{"compound": "As1 Ga2 N1(11-20) slab", "space_group": "R3m, No. 160", "system": "d_slab = 3.6 Å", "method": "PBE", "VBM depth below vacuum [eV]": 5.40}
{"compound": "wurtzite AlAs", "space_group": "P63mc", "system": "(10-10) surface, 6.9 Å film", "observed": "AlAs (F-43m): ionisation energy 6 eV", "method": "PBE", "VBM depth below vacuum [eV]": 5.28}
{"compound": "Br5 Cd4 Cl2 I1", "system": "atomically thin sheet", "method": "PBE", "remark": "doubtful", "VBM depth below vacuum [eV]": 7.02}
{"compound": "BiSbSeTe2", "space_group": "R3m", "system": "sheet, 3 layers", "method": "PBE0@PBE", "remark": "doubtful", "VBM depth below vacuum [eV]": 5.02}
{"compound": "Li2SnN2", "space_group": "P-3m1", "system": "(11-20) surface, 6.5 Å film", "method": "PBE+D3(BJ)", "VBM depth below vacuum [eV]": 4.35}
{"compound": "3R-WS2", "space_group": "R3m, No. 160", "system": "atomically thin sheet, thickness of 5 layers", "observed": "WS2 (R3m): ionisation energy 5.74 eV (film, 1 layer)", "method": "r2SCAN+D3(BJ)", "remark": "doubtful", "VBM depth below vacuum [eV]": 5.12}
{"compound": "Br4 Pb1 Sn1", "space_group": "C2/m, No. 12", "system": "atomically thin sheet, layer count 1", "method": "HSE06@PBE", "VBM depth below vacuum [eV]": 7.03}
{"compound": "Ga1 S1", "space_group": "R-3m, No. 166", "system": "atomically thin sheet, thickness of 2 layers", "observed": "Ga1 S1 (P63/mmc): ionisation energy 6.5 eV", "method": "r2SCAN+rVV10", "VBM depth below vacuum [eV]": 6.13}